{"formula": "C15 Laves phase CeIr2", "xc": "revPBE+D3", "formation energy from the elements [eV atom⁻¹]": -0.7}
{"formula": "rock-salt europium monotelluride", "experimental value": "formation enthalpy -389.9 kJ/mol (rock-salt, 298 K)", "xc": "B3LYP", "formation energy from the elements [eV atom⁻¹]": -2.0}
{"formula": "orthorhombic Ba2YInSe5", "sg": "No. 36", "xc": "DFT (PBE)", "formation energy from the elements [eV atom⁻¹]": -1.7}
{"formula": "rhombohedral manganese selenophosphate", "sg": "No. 148", "xc": "r2SCAN0", "formation energy from the elements [eV atom⁻¹]": -0.7}
{"formula": "monoclinic gold monoselenide", "sg": "No. 12", "experimental value": "formation enthalpy -8.36 kJ/mol (with 3–5% of the gold replaced by silver, at 298 K, by solid-state galvanic cells)", "xc": "DFT (r2SCAN)", "formation energy from the elements [eV atom⁻¹]": -0.1}
{"formula": "trigonal EuCd2P2", "sg": "No. 164", "xc": "PBE+D3", "formation energy from the elements [eV atom⁻¹]": -0.6}
{"formula": "K2B4O7", "sg": "P-1", "experimental value": "K2B4O7 (phase not stated): formation enthalpy -3326.3 kJ/mol (298 K)", "xc": "PET-MAD (a learned potential that was trained on r2SCAN), at its own relaxed structure and not DFT's", "formation energy from the elements [eV atom⁻¹]": -2.6}
{"formula": "orthorhombic ordered GaSn0.5Ge0.5S3", "sg": "No. 43", "xc": "SCAN", "formation energy from the elements [eV atom⁻¹]": -0.6}
{"formula": "rock-salt SrSe", "sg": "Fm-3m", "experimental value": "formation enthalpy -92.2 kcal/mol (298 K)", "xc": "r2SCAN+D4", "formation energy from the elements [eV atom⁻¹]": -2.4}
{"formula": "cubic ruthenium diselenide", "experimental value": "formation enthalpy -175.3 kJ/mol (298.15 K, weighted average of second- and third-law evaluations, selenium vapour pressure)", "xc": "DFT (PBE)", "formation energy from the elements [eV atom⁻¹]": -0.4}
{"formula": "monoclinic KSi2P3", "sg": "No. 15", "xc": "MS2", "formation energy from the elements [eV atom⁻¹]": -0.4}
{"formula": "cubic Ca3Fe2Si3O12", "sg": "No. 230", "experimental value": "formation enthalpy -1376.8 kcal/mol (andradite)", "xc": "HSE06+D3", "formation energy from the elements [eV atom⁻¹]": -2.9}
{"formula": "orpiment (As2S3)", "sg": "P21/c", "experimental value": "formation enthalpy -91.61 kJ/mol, or -0.1899 eV/atom (298 K, fluorine bomb calorimetry)", "xc": "hybrid DFT (HSE06)", "remark": "it relaxed far from the starting structure", "formation energy from the elements [eV atom⁻¹]": -0.2}
{"formula": "Li2In2GeSe6", "sg": "Cc", "xc": "LAK", "formation energy from the elements [eV atom⁻¹]": -0.8}
{"formula": "nitrate of potash phase II", "experimental value": "formation enthalpy -117.76 kcal/mol (niter, 298 K)", "xc": "r2SCAN+D3", "formation energy from the elements [eV atom⁻¹]": -1.1}
{"formula": "B2 ScRh", "sg": "No. 221", "experimental value": "formation enthalpy -189 kJ/mol", "xc": "revPBE", "formation energy from the elements [eV atom⁻¹]": -1.0}